Calculated properties

Crystal; Space group; System; Method; Remark; Result; experiment
Ga4BSb5; R3m; -; WC; -; V/N 26.9 Å^3/atom; -
Rh2CdAu3Zn6; I4mm, tetragonal; -; hybrid DFT (HSE06); -; "average DOS within approximately ±0.4 eV of the Fermi level 0.207 states/eV per atom; mixing energy relative to RhAu2Zn3 and RhCd2Zn3 in the P4/mmm structure -12.05 meV/atom"; -
RbAuSe; Cmcm, orthorhombic; -; DFT-PBEsol; -; electron effective mass 0.36 m0; -
AgAu4Sn; F-43m, cubic; -; DFT (r2SCAN); -; "calculated density 14.21 g/cc; mean nearest-neighbour distance 2.911 Å; length of lattice vector a 7.798 Å; mean nearest-neighbour (NN) distance of gold for a coordination number of 6 2.757 Å"; -
VW; Amm2, orthorhombic; lattice parameters set to TiW values; DFT (LDA); doubtful; average DOS within approximately ±0.2 eV of the Fermi level 1.094 states/eV per atom; -
HfNb2S6; P-31m, trigonal; -; rVV10; -; V/N 20.7 Å^3/atom; -
TaNbWMo; I4/mmm, tetragonal; -; HSE12s; -; calculated electronic band gap 0.00 eV; -
Cs2KCl3; P-3m1, trigonal; -; DFT (r2SCAN); -; V/N 38.6 Å^3/atom; -
Ir2CuZn; P4mm, tetragonal; uniaxial strain ε = +1.5% along [100]; DFT-PBEsol; -; "average DOS within approximately ±0.2 eV of the Fermi level 0.772 states/eV per atom; mean Fermi speed 3.483 10⁵ m/s; ΔE vs. the undeformed cell 2.488 meV/atom; longitudinal stress in uniaxial tension (+) or compression (−) 3.676 GPa"; -
SrCaPd2Zn; Imm2, orthorhombic; -; DFT (r2SCAN); without LO-TO splitting; highest-frequency Γ mode without LO–TO splitting 192 1/cm; -
CaRu2Ge2; I4/mmm, tetragonal; -; HISS; -; average DOS within approximately ±0.2 eV of the Fermi level 0.162 states/eV per atom; -
HfNb2O7; Pa-3; at 4 GPa; DFT (r2SCAN); -; calculated electronic band gap 4.52 eV; -
Hg8SeTe7; P3m1, trigonal; -; r2SCAN+rVV10; -; ΔH_f -0.15 eV atom⁻¹; -
In2PbGeTe2; Cm, monoclinic; +2% (001) biaxial strain; rVV10; -; softest optical mode frequency at q = 0 (negative if unstable) 24.53 1/cm; -
PdGe; P4/nmm, tetragonal; -; DFT (r2SCAN); -; V/N 15.7 Å^3/atom; PdGe (Pnma): volume = 15.75 Å³/atom (diffraction)
Mg2GeO4; Fd-3m; -2% biaxial strain in the (001) plane; DFT (LDA); -; "ΔE vs. the undeformed cell 8.246 meV/atom; mean in-plane stress (negative in compression) -6.870 GPa"; -
MgNbCo2; P4/mmm, tetragonal; -; AM05; without LO-TO splitting; highest-frequency Γ mode without LO–TO splitting 318 1/cm; -
Zr2AuAl3; R-3m, rhombohedral; -; DFT (r2SCAN); -; ΔH_f -0.69 eV atom⁻¹; -
NaGaO2; R-3m; -; DFT (r2SCAN); -; "absorption edge at α = 10 μm⁻¹ 2.931 eV; reflectivity R(λ = 589 nm) 13.00 %; n at 589 nm 2.119; optical constant k at λ = 589 nm 0.114; n at 193 nm 1.823; optical constant k at λ = 193 nm 0.435"; -
Ta5Nb3Pt2; Amm2, orthorhombic; -; rev-vdW-DF2; -; average DOS within approximately ±0.4 eV of the Fermi level 1.026 states/eV per atom; -
Sr2Mg3CdIn2Sn2; C2, monoclinic; -; DFT-PBEsol; -; calculated electronic band gap 0.00 eV; -
NiAu4Li; P4/mmm, tetragonal; -; hybrid DFT (HSE06); without LO-TO splitting; highest-frequency Γ mode without LO–TO splitting 371 1/cm; -
Ge9C5; R3m, rhombohedral; -; PET-OMAD-S (machine-learned potential); without LO-TO splitting; highest-frequency Γ mode without LO–TO splitting 932 1/cm; -
TiZrTaSe6; P3m1, trigonal; (0001) in-plane biaxial strain of +1.5%, no out-of-plane cell relaxation; SCAN; -; average DOS within approximately ±0.2 eV of the Fermi level 0.382 states/eV per atom; -